Formula, Symmetry, System, Theory, Remark, Result, measured
rocksalt strontium telluride, -, (001)-plane biaxial strain: -0.8%, HSE06@PBE, -, calculated lowest direct band-gap energy E_dir 3.186 eV, unstrained SrTe (Fm-3m): smallest direct gap = 3.6 eV (optical spectroscopy)
MoRuCo2, P4/mmm, -, DFT (r2SCAN), -, formation energy from the elements 0.1 eV/atom, -
trigonal NbW2, "P-3m1, no. 164", -, DFT-PBEsol, -, calculated density 15.76 g/cm^3; mean nearest-neighbour distance 2.756 Å; a 4.508 Å; cell parameter along the c axis 2.757 Å; average distance from the Nb site to its 8 nearest neighbors 2.762 Å, -
tetragonal Sc2GaN3, "I4/mmm, no. 139", -, DFT-PBE, -, orientationally averaged effective hole mass (harmonic average) 0.346 mₑ, -
rhombohedral BeCu, "R-3m, no. 166", -, DFT (LDA), -, volume 9 A^3/atom, BeCu (Pm-3m): volume = 9.82 Å³/atom (diffraction)
CsCl-type titanium aluminide, -, -, DFT-PBEsol, -, density of electronic states g(E) within roughly 0.2 eV on either side of the Fermi level 1.159 states/eV per atom; average electron speed at the Fermi level 2.750 10⁵ m/s, -
B2 AuZn, -, -, revPBE, -, density of electronic states g(E) within roughly 0.2 eV on either side of the Fermi level 0.244 states/eV per atom; average electron speed at the Fermi level 15.20 10⁵ m/s, -
tetragonal TiTaCu2, "P4/mmm, no. 123", constrained to the TiTaRu2 lattice, DFT (LDA), -, calculated energy band gap 0.0 eV, -
rhombohedral Ba2SrAl3Ge3H3, "R3, no. 146", -, DFT-PBEsol, doubtful, "average high-frequency dielectric constant 15.01; n_avg (long-wavelength limit, mean over directions) 3.875", -
tetragonal NbRuRhAl, "P4mm, no. 99", -, DFT-PBEsol, without LO-TO splitting, maximum zone-center phonon frequency (no LO-TO splitting) 349 cm⁻¹, -
wurtzite boron phosphide, "P63mc, no. 186", -, DFT-PBEsol, -, a 3.180 Å; cell parameter along the c axis 5.275 Å; calculated density 3.005 g/cm^3; mean nearest-neighbour distance 1.952 Å; smallest first-neighbour distance of phosphorus 1.952 Å; largest P–ligand distance in the first coordination shell 1.973 Å, "BP (cubic, F-43m): density = 2.97 g/cm³"
cristobalite-like boron phosphate, -, under 8 GPa pressure, DFT-PBEsol, -, volume 9 A^3/atom, BPO4 (I-4) at ambient pressure: volume = 10.38 Å³/atom (diffraction)
HfTiGe, R3m, -, DFT-PBEsol, -, volume 19 A^3/atom, -
ZB indium phosphide, -, -, PW91, -, calculated lowest direct band-gap energy E_dir 0.425 eV, band gap = 1.35 eV (300 K)
monoclinic ZrO2, P21/c, -, DFT-PBE, -, electron band mass 1.65 mₑ, -
hexagonal Mo2CSi, "P-6m2, no. 187", -, DFT-PBEsol, -, "mean ρ0 × λ over crystal directions 14.39 10⁻¹⁶ Ω m²; ρλ figure of merit for basal-plane transport 17.52 10⁻¹⁶ Ω m²; bulk resistivity × MFP, c direction 10.60 10⁻¹⁶ Ω m²; ν_VRH 0.258; longitudinal sound velocity vl (polycrystalline) 7.873 km s⁻¹; shear sound speed (polycrystalline) 4.495 km s⁻¹", -
ScGaAlN3, I4mm, -, PET-MAD-S 1.6 (machine-learned potential), -, lowest zone-center optical phonon frequency (negative if imaginary) 146.2 cm⁻¹, -
3C-silicon carbide, "F-43m, no. 216", (110)-plane biaxial strain: +2%, DFT-PBEsol, -, volume 11 A^3/atom, unstrained SiC (F-43m): volume = 10.35 Å³/atom (diffraction)
B3 aluminum phosphide, -, -, LDA+SOC, -, volume 20 A^3/atom, -
cubic boron arsenide, -, -, PET-OMAD-S (machine-learned potential), without LO-TO splitting, maximum zone-center phonon frequency (no LO-TO splitting) 688 cm⁻¹, "highest zone-centre phonon = 698 cm⁻¹ (zinc blende, single crystal, 294 K, Raman spectroscopy)"
alpha-aluminum hydride, -, under 6 GPa pressure, DFT (LDA), -, compression modulus 69 GPa, AlH3 (R-3c): bulk modulus = 40 GPa (synchrotron powder XRD under pressure)
NbRuPtIr, P4mm, -, DFT-PBEsol, -, density of electronic states g(E) within roughly 0.2 eV on either side of the Fermi level 0.731 states/eV per atom; average electron speed at the Fermi level 4.030 10⁵ m/s; G_VRH 118.8 GPa; Hill-averaged Young's modulus 312.8 GPa; c11 529.0 GPa; c12 128.7 GPa, -
zincblende zinc sulfide, "F-43m, no. 216", [110] axis strained uniaxially by -1%, DFT-PBEsol, -, orientationally averaged effective hole mass (harmonic average) 0.355 mₑ; G_VRH 34.48 GPa; Hill-averaged Young's modulus 90.60 GPa; strain-induced change in total energy 0.726 meV/atom; ν_VRH 0.314, "unstrained ZnS (F-43m): shear modulus = 31.5 GPa (295 K, Voigt-Reuss-Hill average of measured elastic constants); unstrained ZnS (sphalerite, F-43m): Poisson's ratio = 0.29 (CVD material); unstrained ZnS (zincblende, F-43m): hole mass = 0.59 m_e (300 K), Young's modulus = 75 GPa"
rhombohedral Al2ScInN4, "R-3m, no. 166", -, DFT-PBEsol, -, ε(0) 29, -
cubic trinickel silicide (Ni3Si), "Pm-3m, no. 221", [111] axis strained uniaxially by -1.6%, DFT-PBE, -, average electron speed at the Fermi level 1.630 10⁵ m/s; strain-induced change in total energy 2.900 meV/atom; longitudinal stress in uniaxial tension (+) or compression (−) -5.402 GPa, -
zincblende zinc oxide, -, under 1.5 GPa pressure, DFT-PBEsol, -, volume 12 A^3/atom, ZnO (P63mc) at ambient pressure: volume = 11.80 Å³/atom (diffraction)
CuAu-ordered GaAlAs2, P-4m2, -, DFT-PBEsol, -, volume 23 A^3/atom, -
Nowotny–Juza lithium zinc nitride, -, under 5 GPa pressure, HSE03, -, calculated lowest direct band-gap energy E_dir 1.944 eV, LiZnN (F-43m) at ambient pressure: band gap = 1.91 eV (at an unstated temperature)
tetragonal KNaTe, "P4/nmm, no. 129", -, DFT-PBEsol, -, "lowest zone-center optical phonon frequency (negative if imaginary) 58.97 cm⁻¹; average high-frequency dielectric constant 4.375; orientation-averaged phonon thermal conductivity at 300 K 1.405 W/m-K; κL (⊥ c, 300 K) 1.544 W/m-K; lattice thermal conductivity κL along c at 300 K 1.128 W/m-K; directionally averaged lattice thermal conductivity at 300 K without isotope scattering 1.414 W/m-K", -
AuIn2, Fm-3m, at 1 GPa, DFT-PBEsol, -, density of electronic states g(E) within roughly 0.2 eV on either side of the Fermi level 0.342 states/eV per atom; average electron speed at the Fermi level 11.45 10⁵ m/s; G_VRH 23.15 GPa; Hill-averaged Young's modulus 63.14 GPa; c11 102.7 GPa; c12 64.38 GPa, -
tetragonal molybdenum phosphide (MoP), "I41md, no. 109", -, DFT-PBEsol, without LO-TO splitting, maximum zone-center phonon frequency (no LO-TO splitting) 438 cm⁻¹, "MoP (P-6m2): highest zone-centre phonon = 409 cm⁻¹ (single crystal, Raman at room temperature)"
marcasite-type RuP2, Pnnm, -, DFT (r2SCAN), -, calculated energy band gap 0.6 eV, "optical gap = 1.0 eV (298 K, approximate, sintered sample, diffuse reflectance)"